Calculated properties

Task: estimate the PBEsol result for TiNb3CN3 [Pm-3m].
Answer: DOS within ~0.4 eV of EF 0.452 states/eV per atom

Task: estimate the r2SCAN+rVV10 result for the (10-10) facet of Zr3FeAl3Si2 [#189] (film thickness 22.8 Å).
Answer: workfunction 3.68 eV

Task: estimate the HSE06 result for a Cl-for-O substitution (Cl_O) (site 1 of 3) in SrNb2O6 [#12] (1/18 substitution).
Answer: computed largest energy gap near the Fermi level 3.504 eV, computed energy gap between occupied and unoccupied states 1.688 eV, net spin magnetization integrated over the cell 1 μB and largest local magnetic moment (spin contribution) 0.764 μB
Experiment gives undoped SrNb2O6 (P21/c) a band gap of 4.18 eV (powder, UV-vis diffuse reflectance absorption edge).

Q: What does optPBE-vdW give for an In-for-Pd substitution (In_Pd) (11-fold site) in Pd2Ge [#157] (1/18 substitution) (remark: doubtful: it includes the strain energy of another functional's geometry)?
A: The substitutional energy is 0.99 eV.

Q: What does HSEsol give for Ga6Te5Se [Cm]?
A: The computed band gap is 1.49 eV.

Q: What does r2SCAN give for MgLaCd [#63]?
A: The DOS within ~0.4 eV of EF is 0.659 states/eV per atom.

Task: estimate the vdW-DF result for the (100) facet of ScNi2P2 [#139] (film thickness 3.7 Å).
Answer: DOS within ~0.2 eV of EF 0.789 states/eV per atom

Task: estimate the PBEsol result for TaVWSi6 [Fmm2].
Answer: lowest zone-center optical phonon frequency (negative if imaginary) 120.5 cm-1